{"compound": "MgZn2O3", "space_group": "No. 156", "method": "PBEsol", "ΔHf [eV atom⁻¹]": -1.85}
{"compound": "Ge2Sc2S5", "space_group": "P-3m1", "method": "LDA", "ΔHf [eV atom⁻¹]": -1.30}
{"compound": "ordered W0.5Mo0.5Se2", "space_group": "No. 187", "method": "optB88-vdW", "remark": "without LO-TO splitting", "highest optical phonon frequency at Γ [cm⁻¹]": 335}
{"compound": "LaNi4Cu", "space_group": "No. 187", "method": "optB88-vdW", "net magnetization [μ_B/atom]": 0.09}
{"compound": "Au", "experimental value": "bulk modulus 173.2 GPa (300 K)", "method": "PBE+D3(BJ)", "bulk modulus [GPa]": 165}
{"compound": "KLaSn2O6", "space_group": "P4/mmm", "system": "started as Cm", "method": "PBEsol+D3", "structural energy difference relative to the P4/mmm form [meV atom⁻¹]": 0.00}
{"compound": "ZrTiNbN3", "space_group": "No. 107", "method": "LDA", "mean density of states in a window of roughly ±0.2 eV centred on EF [states/eV per atom]": 0.434}
{"compound": "PbBi", "space_group": "No. 225", "method": "PBE", "remark": "doubtful: the k-mesh, or the interpolation on it, may be too coarse", "mean density of states in a window of roughly ±0.2 eV centred on EF [states/eV per atom]": 0.779, "⟨vF⟩ [10⁵ m/s]": 12.28}
{"compound": "PtAgCuAl", "space_group": "No. 47", "system": "-1.6% [010] uniaxial strain", "method": "r2SCAN", "distance from platinum to the furthest atom in its first coordination sphere [Å]": 2.827, "avg. transverse strain εT [%]": 0.826}
{"compound": "zinc-blende GeC", "space_group": "F-43m", "system": "+1.2% uniaxial strain along [111]", "method": "LDA", "theoretical VBM–CBM gap [eV]": 1.56}
{"compound": "ScGaAl2N4", "space_group": "P4mm", "method": "PBE", "Debye temperature from elastic wave velocities [K]": 882.9}
{"compound": "LuScSi2O7", "space_group": "No. 5", "method": "PBEsol", "theoretical VBM–CBM gap [eV]": 4.74}
{"compound": "HfTiZr2O8", "space_group": "No. 71", "system": "cell parameters taken from HfTiGe2O8", "method": "r2SCAN", "theoretical min. direct gap [eV]": 3.682}
{"compound": "CdBeSSe", "space_group": "No. 156", "method": "MACE-MPA-0 (machine-learned potential)", "atomic volume [A^3/atom]": 21.5}
{"compound": "CoAgSi2", "space_group": "Pmc21", "system": "-1% biaxial strain in the (100) plane", "method": "PBEsol", "distance from cobalt to the furthest atom in its first coordination sphere [Å]": 2.395, "εzz (z normal to the (100) plane) [%]": 1.471}
{"compound": "PtAsCu6", "space_group": "Fm-3m", "system": "on the lattice of PdPtCu6", "method": "PBE", "theoretical VBM–CBM gap [eV]": 0.00}
{"compound": "B5P3As2", "space_group": "R3m", "method": "LDA", "theoretical VBM–CBM gap [eV]": 1.06}
{"compound": "V2NbN3", "space_group": "No. 174", "system": "+2.25% (0001) biaxial strain", "method": "rSCAN", "mean density of states in a window of roughly ±0.2 eV centred on EF [states/eV per atom]": 0.256, "E_strained − E_unstrained [meV atom⁻¹]": 20.47, "mean in-plane stress σ∥ (positive = tensile) [GPa]": 14.53}
{"compound": "TiHfCO", "space_group": "R3m", "method": "LDA", "remark": "doubtful: it includes the strain energy of another functional's geometry", "ΔHf [eV atom⁻¹]": -2.00}
{"compound": "Mo3WS8", "space_group": "Imm2", "system": "+1.5% uniaxial strain along [100]", "method": "r2SCAN", "remark": "doubtful", "electron effective mass m* [m_e]": 0.60}
{"compound": "Sr2InCrO5", "space_group": "No. 46", "method": "r2SCAN", "max. atomic spin moment ms [Bohr magnetons]": 2.800}
{"compound": "W", "experimental value": "volume 15.85 Å³/atom (diffraction)", "method": "PBE", "atomic volume [A^3/atom]": 16.0}
{"compound": "K2CaNiF6", "space_group": "P4/mmm", "method": "PBE+U", "net magnetization [μ_B/atom]": 0.00}
{"compound": "HfTiS4", "space_group": "P-4m2", "method": "PBEsol", "unit-cell edge length a [Å]": 4.252, "length of lattice vector c [Å]": 6.179, "crystallographic density Dx [g/cm3]": 5.271, "⟨dNN⟩ [Å]": 2.458}